First-principles data

Calculations on PbCaSr₂Te₄ (P2/m, no. 10) (+0.5% strain applied along the [001] axis) with GGA-PBEsol yield a lowest optical phonon frequency at Γ (imaginary shown as negative) of 39.47 cm⁻¹, an average ε_∞ of 8.149 and an orientationally averaged refractive index in the long-wavelength limit of 2.855.

With r²SCAN, we obtain for Ruddlesden–Popper Ti₂Sr₃O₇ (I4/mmm, no. 139) (+0.75% shear deformation between [100] and [001]) a lowest optical phonon frequency at Γ (imaginary shown as negative) of 85.65 cm⁻¹, an average ε_∞ of 4.904 and an orientationally averaged refractive index in the long-wavelength limit of 2.214. Experiment gives unstrained Ti2Sr3O7 (I4/mmm) an electronic permittivity of 4.7 (powder, infrared reflectivity fit).

Calculations on PdSc₂Mg₂ (I4/mmm, no. 139) with HSE yield a lowest optical phonon frequency at Γ (imaginary shown as negative) of 88.70 cm⁻¹.

Calculations on KN3 (R-3m) with GGA-PBEsol yield a lowest optical phonon frequency at Γ (imaginary shown as negative) of 127.8 cm⁻¹, an average ε_∞ of 2.239, an orientationally averaged refractive index in the long-wavelength limit of 1.496 and an optical birefringence (extraordinary minus ordinary) of 0.386. In the lab, KN3 (I4/mcm) shows an electronic permittivity of 2.3 and a size of the birefringence of 0.14 (at 589 nm, approximate value).

Calculations on SnZn4Te5 (Imm2) with HSE yield a lowest optical phonon frequency at Γ (imaginary shown as negative) of 22.91 cm⁻¹.

Calculations on Zn₂Ni₃CdMg₂ (Immm, no. 71) (keeping the Mg₂CdPd₃Zn₂ lattice) with GGA-PBEsol yield a lowest optical phonon frequency at Γ (imaginary shown as negative) of 70.64 cm⁻¹.

Calculations on Rh₅Ta₃ (Cmmm, no. 65) (biaxially strained by -1.6% in the (001) plane) with MACE-MPA-0 (machine-learned potential) yield a lowest optical phonon frequency at Γ (imaginary shown as negative) of 74.60 cm⁻¹.

With PBEsol+D3, we obtain for Cl₃F (Cmc2₁, no. 36) a lowest optical phonon frequency at Γ (imaginary shown as negative) of -29.41 cm⁻¹.